First-principles data

formula & symmetry & system & expt. & functional & remark & top zone-centre optical mode [1/cm] \\
\hline
β-O$_{5}$V$_{2}$ & - & +2.4% uniaxial strain along [100], other dimensions held & unstrained O5V2 (P21/m): highest zone-centre phonon 1017 cm⁻¹ (powder, Raman spectroscopy) & rVV10 & without LO-TO splitting & 1042 \\
BKO$_{4}$Ti & I$\bar{4}$ & - & - & PET-OMat-S (machine-learned potential) & without LO-TO splitting & 1015 \\
SrMg2H6 & P-31m & -1.5% biaxial strain in the (11-20) plane & - & DFT-LDA & without LO-TO splitting & 1369 \\
ordered Ga$_{0.75}$Al$_{0.25}$P & Amm2 & - & - & DFT (PBEsol) & without LO-TO splitting & 437 \\
CuPd$_{2}$Ta & I4/mmm & - & - & DFT (PBEsol) & without LO-TO splitting & 226 \\
stibnite Sb2S3 & Pnma & - & - & PET-MAD-S 1.6+D3(BJ) (machine-learned potential) & without LO-TO splitting & 331 \\
AlMo$_{2}$Sb$_{3}$ & P$\bar{4}$m2 & - & - & MACE-MPA-0 (machine-learned potential) & without LO-TO splitting & 312 \\
HfWSi2C4 & P3m1 & - & - & PET-OMAD-S (machine-learned potential) & without LO-TO splitting & 766 \\
PtV & P4/mmm & -2% biaxial strain in the (001) plane & - & HSE12s+SOC & without LO-TO splitting & 254 \\
stannite CdCu$_{2}$S$_{4}$Sn & I$\bar{4}$2m & +1.2% uniaxial strain along [100] & - & r2SCAN meta-GGA & without LO-TO splitting & 345 \\
Hf$_{2}$SSe$_{5}$Sn & P3m1 & +1.6% uniaxial strain along [11-20] & - & r2SCAN+D3(BJ) & without LO-TO splitting & 297 \\
CaHfO$_{6}$Sc$_{2}$ & R$\bar{3}$ & - & - & r2SCAN meta-GGA & without LO-TO splitting & 643 \\
BiI$_{6}$K$_{2}$Li & R3 & - & - & WC & without LO-TO splitting & 218 \\
AlInO$_{3}$ & R3c & - & - & r2SCAN meta-GGA & without LO-TO splitting & 698 \\
L12 GeNi$_{3}$ & Pm$\bar{3}$m & - & - & DFT-LDA & without LO-TO splitting & 307 \\
GaPd$_{2}$Y & Fm$\bar{3}$m & - & - & HSE06 hybrid DFT & without LO-TO splitting & 182 \\
Sn5Si2C & P3m1 & - & - & DFT (PBEsol) & without LO-TO splitting & 681 \\
NTaTi & P31m & - & - & DFT (PBEsol) & without LO-TO splitting & 610 \\
MnPPd$_{5}$ & P4/mmm & - & - & DFT (PBEsol) & without LO-TO splitting & 342 \\
AsBi$_{2}$GaIn$_{2}$ & I$\bar{4}$m2 & - & - & DFT-LDA & without LO-TO splitting & 201 \\
InS$_{3}$Sc & P2$_{1}$/m & +0.75% uniaxial strain along [010] & - & rVV10 & without LO-TO splitting & 355 \\
BaLi$_{2}$S$_{4}$Si & I$\bar{4}$2m & - & - & DFT (PBEsol) & without LO-TO splitting & 504 \\
B$_{3}$Ca$_{5}$FO$_{9}$ & Cm & at 2 GPa & - & DFT (PBEsol) & without LO-TO splitting & 1338 \\
In$_{2}$Ir & Fm$\bar{3}$m & - & - & optB88-vdW & without LO-TO splitting & 140 \\
Sc2AlHg & Fm-3m & - & - & DFT-LDA & without LO-TO splitting & 263 \\
CsMgTlF4 & I4mm & - & - & r2SCAN+D3(BJ) & without LO-TO splitting & 482 \\
Ca$_{2}$O$_{10}$SiSnTi$_{2}$ & C2 & +0.75% biaxial strain in the (010) plane & - & r2SCAN meta-GGA & without LO-TO splitting & 925 \\
C$_{4}$V$_{4}$W & I4/m & - & - & HSE06 hybrid DFT & without LO-TO splitting & 755 \\
MoTa$_{5}$ & P4/mmm & - & - & vdW-DF2 & without LO-TO splitting & 191 \\
CuPt-ordered InP$_{0.5}$As$_{0.5}$ & - & - & - & r2SCAN meta-GGA & without LO-TO splitting & 305 \\
Ag$_{2}$BiGaTe$_{4}$ & I$\bar{4}$ & - & - & r2SCAN meta-GGA & without LO-TO splitting & 186 \\
CsPbSb & P6$_{3}$mc & - & - & DFT-LDA & without LO-TO splitting & 149 \\